DFT results

According to r2SCAN+rVV10 shifted to the HSE06 gap, CsCuS (Pnma, #62) has a real part of the refractive index for E ∥ a at 589 nm of 1.92, a refractive index n_b at 589 nm of 2.49 and a refractive index n_c at 589 nm of 2.06.

At the r2SCAN level, Hf2Rh5Ge (Pbam, #55) shows a DOS at E_F with SOC of 0.43 per eV per atom.

At the r2SCAN level, K4NaZn3F12 (Im-3m, #229) shows a number of electrons in occupied 3p states per K atom of 6.0, an E_F-referenced center of mass of the occupied K 3p partial DOS of -10.44 eV, a number of electrons in occupied 3d states per Zn atom of 9.8, an E_F-referenced center of mass of the occupied Zn 3d partial DOS of -3.88 eV, a number of electrons in occupied 2p states per F atom of 5.8 and an E_F-referenced center of mass of the occupied F 2p partial DOS of -2.26 eV.

At the r2SCAN level, Tb5Tl3 (I4/mcm, #140) shows a N(E_F) of 0.50 per eV per atom.

At the r2SCAN level, TaMoNi6 (Pmm2) shows an avg. Bader vol. (Ta) of 12.4 Å³, an avg. Bader vol. (Mo) of 13.0 Å³ and an avg. Bader vol. (Ni) of 11.4 Å³.

According to HSE06, CuZnGe2O6 (C2/c, #15) has a computed smallest valence-to-conduction band separation at the same k-point of 3.92 eV.

According to r2SCAN+rVV10, La4N2Se3 (Pnma, #62) has a volume per atom of 25.1 Å3/atom.

According to r2SCAN+rVV10, 2H-tantalum(IV) selenide (P6_3/mmc, #194) has a magnetic moment of 0.00 μ_B/atom.

At the r2SCAN level, ZnZr6N4 (Cmcm, #63) shows a C44 of 93.6 GPa, a C55 of 116 GPa and a C66 of 144 GPa.

According to r2SCAN+U, VO2 (P-1) has a logarithmic volume derivative of the magnetic moment of 0.49 and an inverse volume compressibility of 118 GPa. In the lab, VO2 (monoclinic M1, P21/c) shows a bulk modulus of 194 GPa (single crystal, 300 K, single-crystal XRD equation of state).

According to r2SCAN+rVV10, Cs4Au2BiSb (Amm2) has a volume per atom of 41.5 Å3/atom.

According to HSE06, Ga2VO4 (Imma, #74) has a largest absolute integrated magnetization in any V atomic sphere of 2.16 μB.